HSE06@PBE predicts that Li8GeO6 [No. 185] (-1% uniaxial strain along [1-100]) has a calculated smallest direct gap of 5.405 eV.

When CuCl (F-43m) is measured, the band gap is 3.43 eV (zincblende, 4.2 K, direct). DFT-PBEsol gives zinc-blende CuCl (started as zinc blende) a calculated smallest direct gap of 0.550 eV.

DFT (LDA) gives rosiaite-type SrSb2O6 (-3% uniaxial strain along [0001]) a calculated smallest direct gap of 3.095 eV.

In the lab, InP (P63mc) shows a band gap of 1.42 eV (nanostructure, 300 K, photoluminescence). GW (G₀W₀@LDA) gives WZ InP (+3.6% uniaxial strain along [0001], other dimensions held) a calculated smallest direct gap of 0.912 eV.

When La2O3 (C-form, Ia-3) is measured, the optical gap is 5.6 eV (film, onset of strong absorption, UV absorption edge). GW (G₀W₀@PBE) predicts that hexagonal La2O3 [P-3m1] (-2% biaxial strain in the (0001) plane) has a calculated smallest direct gap of 5.308 eV.

AM05 gives Ge5Si7 [No. 25] a calculated smallest direct gap of 0.473 eV.

rSCAN predicts that BaSnCO [No. 156] has a calculated smallest direct gap of 0.691 eV.

DFT-HSE06 gives Mg2SnSiAs4 [I-4] (-3% biaxial strain in the (110) plane, other dimensions held) a calculated smallest direct gap of 1.934 eV.

When In2Ge2O7 (C2/m) at ambient pressure is measured, the band gap is 4.43 eV. PBE+D3 gives thortveitite-type In2Ge2O7 (at 6 GPa) a calculated smallest direct gap of 2.082 eV.

Experimentally, unstrained ZrO2 (monoclinic, P21/c) has a smallest direct gap of 5.3 eV (electron energy loss spectroscopy). DFT-PBEsol gives monoclinic ZrO2 (+1.5% biaxial strain in the (001) plane) a calculated smallest direct gap of 3.600 eV.

DFT-r2SCAN gives SnGe3Si12 [No. 160] (+0.75% biaxial strain in the (0001) plane) a calculated smallest direct gap of 0.575 eV.

DFT-PBEsol predicts that CsSi [No. 142] (+2.25% biaxial strain in the (100) plane) has a calculated smallest direct gap of 1.133 eV.